DFT (PBEsol) run on CsBrF2 [R-3m], (0001)-plane biaxial strain: +1.5% finished: lowest optical phonon at the zone centre (negative if imaginary) = 55.98 cm⁻¹, mean electronic relative permittivity = 2.719, long-wavelength refractive index (mean over directions) = 1.649, birefringence (extraordinary less ordinary index) = 0.232
DFT (r2SCAN) run on VGa [Cmcm], (001)-plane biaxial strain: +0.75% (remark: without LO-TO splitting) finished: top optical phonon = 313 cm⁻¹
AM05 run on RaSrSeTe [R3m] finished: volume = 37.8 Å³ per atom
DFT (PBEsol) run on CGe2Pb2Si3 [C2] finished: energy of formation = 0.39 eV per atom
Stillinger-Weber (force field) run on Cd5S2Se3 [R3m], (0001)-plane biaxial strain: -1% finished: lowest optical phonon at the zone centre (negative if imaginary) = 44.53 cm⁻¹
DFT (r2SCAN) run on GaPOSe2S [P1] finished: energy of formation = -0.82 eV per atom
DFT (PBEsol) run on Sc4O [Pm-3m] finished: lowest optical phonon at the zone centre (negative if imaginary) = 213.7 cm⁻¹
hybrid DFT (HSE06) run on Ag5Cu3 [P4/mmm] finished: lowest optical phonon at the zone centre (negative if imaginary) = 48.42 cm⁻¹
r2SCAN+D3(BJ)-ATM run on HfSc3Ta4Ga4 [I4mm], uniaxial strain ∥ [100]: -3% (remark: doubtful) finished: energy relative to the unstrained cell = 15.07 meV/atom
r2SCAN+rVV10 run on Mn2GaB6 [R-3m], lattice fixed to that of Al2GaB6 finished: density of states within about 0.2 eV of the Fermi level = 0.358 states/eV per atom, spin polarisation near the Fermi level = 22.71 %, largest spin moment on one atom = 3.536 μB
M11 run on YTl2BiSeS3 [Pm] finished: calculated smallest direct gap = 6.150 eV
WC run on SnGe [P3m1], at p = 1.5 GPa finished: density of states within about 0.2 eV of the Fermi level = 0.148 states/eV per atom
DFT-LDA run on Sr5MgS6 [C2/m], uniaxial strain ∥ [010]: -1.2% finished: calculated smallest direct gap = 2.796 eV
hybrid DFT (HSE06) run on PtNi2Co3 [P4/mmm] (remark: doubtful: it relaxed to a cell whose proportions differ from the given one's by over 8%) finished: lowest optical phonon at the zone centre (negative if imaginary) = -323.4 cm⁻¹
r2SCAN+rVV10 run on WOBr3 [C2/m] finished: calculated band gap = 0.00 eV
PET-OMAD-S (machine-learned potential) run on ScGaAl2N4 [Cmmm], +1.5% uniaxial deformation along [100], cell otherwise fixed finished: energy relative to the unstrained cell = 3.160 meV/atom, uniaxial stress, positive in tension = 6.958 GPa
DFT (PBEsol) run on CaCdAsH [P63mc] (remark: without LO-TO splitting) finished: top optical phonon = 1332 cm⁻¹
DFT (r2SCAN) run on Ba2Lu2O5 [P4/mmm], at p = 4 GPa finished: lowest optical phonon at the zone centre (negative if imaginary) = 41.85 cm⁻¹, mean electronic relative permittivity = 4.077, long-wavelength refractive index (mean over directions) = 2.019, birefringence (extraordinary less ordinary index) = 0.038
DFT (r2SCAN) run on cubic Sr2Si [Fm-3m], -1.6% biaxial strain in the (001) plane finished: volume = 36.0 Å³ per atom [experiment: unstrained Sr2Si (Pnma): volume 33.35 Å³/atom (diffraction)]
hybrid DFT (HSE06) run on YCdInO4 [R3m] finished: calculated smallest direct gap = 2.459 eV
hybrid DFT (HSE06) run on Pb2Be4S3Se3 [P3m1], on the lattice of Hg2Be4S3Se3 finished: calculated smallest direct gap = 0.692 eV
MACE-MPA-0 (machine-learned potential) run on In2SnSb [R3m] finished: energy of formation = 0.05 eV per atom
DFT (r2SCAN) run on RhIrCu4 [P4/mmm] finished: density of states within about 0.2 eV of the Fermi level = 0.933 states/eV per atom, Drude plasma energy (mean over directions) = 5.950 eV, Drude plasma energy (in the basal plane) = 6.835 eV, Drude plasma energy (along c) = 3.572 eV, resistivity times mean free path, ρλ (mean over directions) = 7.620 10⁻¹⁶ Ω m², resistivity times mean free path, ρλ (in the basal plane) = 6.020 10⁻¹⁶ Ω m²
r2SCAN-L run on CdZn3Se3Te [Pmm2], +2.4% uniaxial strain along [010], other dimensions held finished: calculated smallest direct gap = 1.006 eV
hybrid DFT (HSE06) run on MgHgO2 [C2/c] finished: calculated band gap = 3.22 eV
DFT (PBEsol) run on Zn2HfO4 [C2/m], (010)-plane biaxial strain: +0.5% finished: energy relative to the unstrained cell = 0.474 meV/atom, mean in-plane stress, positive in tension = 1.198 GPa
DFT (PBEsol) run on Ba2HfZrP4 [P2/m] finished: density of states within about 0.2 eV of the Fermi level = 0.188 states/eV per atom, shear modulus (Hill average) = 45.11 GPa, Young's modulus (Hill average) = 113.3 GPa, Poisson's ratio (Hill average) = 0.256, longitudinal speed of sound in a polycrystal = 4.845 km/s, transverse speed of sound in a polycrystal = 2.775 km/s
DFT-LDA run on KN3 [R-3m] (remark: without LO-TO splitting) finished: top optical phonon = 2201 cm⁻¹ [experiment: KN3 (I4/mcm): highest zone-centre phonon 2030 cm⁻¹ (powder, IR spectroscopy)]
DFT (r2SCAN) run on RhPt [P4/nmm] finished: density of states within about 0.2 eV of the Fermi level = 1.579 states/eV per atom, mean Fermi velocity = 3.558 10⁵ m/s, shear modulus (Hill average) = 109.1 GPa, Young's modulus (Hill average) = 289.2 GPa, elastic constant C11 = 449.7 GPa, elastic constant C12 = 171.5 GPa
SOGGA run on SnB2TiSe6 [R-3] finished: shear modulus (Hill average) = 21.90 GPa, Young's modulus (Hill average) = 57.24 GPa, elastic constant C11 = 107.0 GPa, elastic constant C12 = 44.07 GPa, elastic constant C13 = 36.74 GPa, elastic constant C33 = 45.32 GPa
DFT (PBEsol) run on Li3CeBi2 [P-3m1], -0.75% biaxial strain in the (10-10) plane finished: net moment = 0.17 μB per atom
DFT-LDA run on CaCd3 [Pm-3m] finished: density of states within about 0.2 eV of the Fermi level = 0.551 states/eV per atom, mean Fermi velocity = 7.984 10⁵ m/s